Simulation summary

1. La6As2SbBi3 [C2/m, monoclinic], +1% (010) biaxial strain: r2SCAN meta-GGA lattice constant a 20.20 Å, lattice constant b 4.545 Å, lattice constant c 9.287 Å, density 6.937 g/cm³, mean distance to the nearest neighbour 3.203 Å, shortest distance from Bi to its first shell of neighbours 3.264 Å
2. C22H10Cl4N2 [P-1, triclinic], at 2 gigapascals: r²SCAN+D3(BJ) lattice constant a 6.834 Å, lattice constant b 8.260 Å, lattice constant c 8.462 Å, density 1.796 g/cm³, mean distance to the nearest neighbour 1.236 Å, shortest distance from H to its first shell of neighbours 1.081 Å
3. C3H6NSb [C2/c, monoclinic], at 4 gigapascals: r²SCAN+D3(BJ) lattice constant a 10.24 Å, lattice constant b 5.898 Å, lattice constant c 14.83 Å, density 2.811 g/cm³, mean distance to the nearest neighbour 1.192 Å, shortest distance from H to its first shell of neighbours 1.083 Å; vs experimental value: C3H6NSb (C2/c): a = 11.313, b = 6.175, c = 16.701 Å (single crystal, 173 K, single-crystal X-ray diffraction, on the paper's own axes)
4. intermetallic RhNiCuAl2 [P3m1, trigonal], at 3 gigapascals: r2SCAN meta-GGA lattice constant a 3.963 Å, lattice constant c 5.017 Å, density 6.793 g/cm³, mean distance to the nearest neighbour 2.412 Å, mean distance from the Rh site to its 11 nearest neighbours 2.578 Å
5. Ga2SnI6 (gallium tin iodide) [R3, rhombohedral]: HSE06+D3 lattice constant a 7.468 Å, lattice constant c 23.95 Å, density 4.390 g/cm³, mean distance to the nearest neighbour 2.634 Å
6. FeB-type HfSi [Pnma]: r2SCAN meta-GGA lattice constant a 6.862 Å, lattice constant b 3.770 Å, lattice constant c 5.221 Å, density 10.16 g/cm³, mean distance to the nearest neighbour 2.575 Å, shortest distance from Hf to another atom 2.700 Å; vs experimental value: a = 6.889, b = 3.772, c = 5.223 Å (diffraction, on the paper's own axes), density 10.28 g/cm³ (X-ray)
7. tetragonal YNbO4 [I41/a], at 1.5 GPa: r2SCAN meta-GGA lattice constant a 5.184 Å, lattice constant c 10.93 Å, density 5.560 g/cm³, mean distance to the nearest neighbour 1.949 Å, shortest distance from O to its first shell of neighbours 1.873 Å, longest distance from O to its first shell of neighbours 1.873 Å; vs experimental value: YNbO4 (fergusonite, tetragonal, I41/a) at ambient pressure: density 5.7 g/cm³ (natural mineral); YNbO4 (fergusonite-(Y), scheelite type, I41/a) at ambient pressure: a = 5.16, c = 10.89 Å
8. CdSnO2 [Pmn21], -0.75% uniaxial strain along [010]: r²SCAN+rVV10 lattice constant a 3.266 Å, lattice constant b 11.21 Å, lattice constant c 3.359 Å, density 7.107 g/cm³, mean distance to the nearest neighbour 2.247 Å, shortest distance from Sn to its first shell of neighbours 2.158 Å